Calculated properties

## Sr₃SbBr₃ (No. 221), Sn_Sb defect, 1/4 substitution
r2SCAN meta-GGA results
a-axis lattice constant: 6.442 Å
average distance from the impurity site to the 6 nearest atoms: 3.228 Å
relative change in volume per atom: 0.320 %

## Al₂Ti₃Hf₂C₃ (No. 166), Sc_Ti defect (3-fold site), 1/12 substitution
r2SCAN meta-GGA results
a-axis lattice constant: 3.169 Å
lattice parameter c: 49.62 Å
average distance from the impurity site to the 3 nearest atoms: 2.272 Å
relative change in volume per atom: 1.076 %

## rhombohedral CuLaO₃, Al_Cu defect, 1/8 substitution
r2SCAN meta-GGA results
a-axis lattice constant: 5.475 Å
lattice parameter c: 13.19 Å
average distance from the impurity site to the 6 nearest atoms: 1.907 Å
relative change in volume per atom: -0.398 %

## Fe₂TiBa₃O₉ (No. 164)
DFT (PBEsol) results
a-axis lattice constant: 5.599 Å
lattice parameter c: 13.62 Å

## InGaSSe (P2/m)
DFT (PBEsol) results
a-axis lattice constant: 4.725 Å
b-axis lattice constant: 3.853 Å
lattice parameter c: 10.29 Å
mass density: 5.247 g/cm^3
mean NN distance: 2.437 Å
∠(a, c) of the conventional cell: 93.00 degrees

## CuCo₇Ta₃Ti (No. 156)
r2SCAN meta-GGA results
remark: doubtful
a-axis lattice constant: 4.736 Å
lattice parameter c: 7.925 Å

## AuTi₃C (No. 221), Hf_Ti defect, 1/21 substitution
r2SCAN meta-GGA results
a-axis lattice constant: 4.178 Å
average distance from the impurity site to the 2 nearest atoms: 2.179 Å
relative change in volume per atom: 1.078 %

## WMoP2Sb2 (Cm), Te substituting for Sb (next to 1 Mo, 1 P and 2 W), 25% Te
r2SCAN meta-GGA results
a-axis lattice constant: 12.05 Å
b-axis lattice constant: 3.298 Å
lattice parameter c: 5.455 Å
average distance from the impurity site to the 4 nearest atoms: 2.728 Å
relative change in volume per atom: 0.692 %

## Zn₂Ru₂YC (No. 123), N_C defect, 1/4 substitution
r2SCAN meta-GGA results
a-axis lattice constant: 4.069 Å
lattice parameter c: 5.407 Å
average distance from the impurity site to the 4 nearest atoms: 2.070 Å
relative change in volume per atom: -0.212 %

## Mo₇TiN₈ (No. 187)
r2SCAN meta-GGA results
a-axis lattice constant: 2.844 Å
lattice parameter c: 22.70 Å

## Cu₂La₂P₃ (No. 2)
r2SCAN meta-GGA results
a-axis lattice constant: 4.098 Å
b-axis lattice constant: 7.917 Å
lattice parameter c: 9.350 Å

## In₂ScN₃ (No. 156)
HSE06 hybrid DFT results
a-axis lattice constant: 3.507 Å
lattice parameter c: 8.521 Å

## scheelite-type strontium molybdate(VI) (No. 88), Ag_Sr defect, 1/4 substitution
r2SCAN meta-GGA results
a-axis lattice constant: 5.389 Å
lattice parameter c: 11.75 Å
average distance from the impurity site to the 8 nearest atoms: 2.547 Å
relative change in volume per atom: -2.833 %

## Ge₇Si₆C₃ (No. 160)
DFT (PBEsol) results
a-axis lattice constant: 3.622 Å
lattice parameter c: 73.00 Å

## BeHg3Te4 (P-43m)
DFT (PBEsol) results
a-axis lattice constant: 6.275 Å
mass density: 7.535 g/cm^3
mean NN distance: 2.595 Å
mean nearest-neighbour distance of Te: 2.465 Å

## MnAu12Ag3 (P4/mmm), Cu substituting for Ag (site 1 of 2), 1 in 6
DFT (PBEsol) results
a-axis lattice constant: 4.095 Å
lattice parameter c: 15.86 Å
average distance from the impurity site to the 12 nearest atoms: 2.832 Å
relative change in volume per atom: -0.856 %

## ScYMg₁₄ (No. 123)
r2SCAN meta-GGA results
remark: doubtful: the k-mesh, or the interpolation on it, may be too coarse
a-axis lattice constant: 6.935 Å
lattice parameter c: 7.713 Å

## Ga₄In₃P₆As (No. 8)
r2SCAN meta-GGA results
a-axis lattice constant: 17.54 Å
b-axis lattice constant: 4.005 Å
lattice parameter c: 9.839 Å

## TcP₃ (No. 62)
r2SCAN meta-GGA results
a-axis lattice constant: 15.39 Å
b-axis lattice constant: 3.118 Å
lattice parameter c: 5.140 Å
mass density: 5.140 g/cm^3
mean NN distance: 2.247 Å
closest atom–atom distance: 2.205 Å

## GaCu₃Mg₂ (No. 194), Li_Ga defect, 1/6 substitution
r2SCAN meta-GGA results
a-axis lattice constant: 5.042 Å
lattice parameter c: 7.894 Å
average distance from the impurity site to the 6 nearest atoms: 2.484 Å
relative change in volume per atom: -0.155 %

## HgCd₂MgTe₄ (No. 38), Ga_Cd defect, 1/8 substitution
r2SCAN meta-GGA results
a-axis lattice constant: 4.649 Å
b-axis lattice constant: 9.203 Å
lattice parameter c: 13.06 Å
average distance from the impurity site to the 4 nearest atoms: 2.767 Å
relative change in volume per atom: -0.077 %

## Ag₂Au₈Cr (No. 2)
r2SCAN meta-GGA results
remark: not the ground state
a-axis lattice constant: 5.021 Å
b-axis lattice constant: 5.025 Å
lattice parameter c: 7.700 Å
mass density: 16.07 g/cm^3
mean NN distance: 2.863 Å
closest atom–atom distance: 2.835 Å

## Al₂Ga₃In₂P₇ (No. 160)
r2SCAN meta-GGA results
a-axis lattice constant: 3.949 Å
lattice parameter c: 67.96 Å

## AgYSe₂ (No. 156)
HSE06 hybrid DFT results
a-axis lattice constant: 4.189 Å
lattice parameter c: 6.974 Å
mass density: 5.558 g/cm^3
mean NN distance: 2.687 Å
average distance from Ag to its 4 nearest neighbors: 2.703 Å
lab value: AgYSe2 (orthorhombic, AgErSe2 type, P212121): density = 5.79 g/cm³ (X-ray density)

## Zn₄STe₃ (No. 38)
r2SCAN meta-GGA results
a-axis lattice constant: 4.205 Å
b-axis lattice constant: 8.407 Å
lattice parameter c: 11.86 Å

## Al₇P₄Sb₃ (No. 146), Bi_Sb defect, 1/12 substitution
r2SCAN meta-GGA results
a-axis lattice constant: 10.79 Å
lattice parameter c: 10.00 Å
average distance from the impurity site to the 4 nearest atoms: 2.690 Å
relative change in volume per atom: 0.350 %

## LuO2 (C2/m), Ca substituting for Lu, 1 in 8
r2SCAN meta-GGA results
a-axis lattice constant: 6.732 Å
b-axis lattice constant: 3.585 Å
lattice parameter c: 6.136 Å
average distance from the impurity site to the 7 nearest atoms: 2.376 Å
relative change in volume per atom: 1.468 %

## Au₅Rb₇O₂ (No. 71)
DFT (PBEsol) results
remark: doubtful: a label or description may not fit the structure that was computed
a-axis lattice constant: 5.283 Å
b-axis lattice constant: 9.862 Å
lattice parameter c: 16.59 Å
lab value: a = 5.671, b = 9.301, c = 16.594 Å (diffraction, on the paper's own axes)

## Fr₂SiCl₆ (No. 225)
r2SCAN meta-GGA results
a-axis lattice constant: 10.47 Å

## trirutile-type Bi₂MgO₆, Sb_Bi defect, 1/8 substitution
r2SCAN meta-GGA results
a-axis lattice constant: 4.821 Å
lattice parameter c: 9.700 Å
average distance from the impurity site to the 6 nearest atoms: 2.008 Å
relative change in volume per atom: -1.522 %

## 1T-vanadium(IV) sulfide
r2SCAN+D3(BJ) results
a-axis lattice constant: 3.247 Å
lattice parameter c: 5.701 Å
lab value: a = 3.231, c = 5.709 Å (powder, 5 K, synchrotron X-ray diffraction)

## pyrite-type GeN₂ (No. 205), Mg_Ge defect, dopant: Mg, 6.25%
r2SCAN meta-GGA results
a-axis lattice constant: 4.699 Å
average distance from the impurity site to the 6 nearest atoms: 2.095 Å
relative change in volume per atom: 1.037 %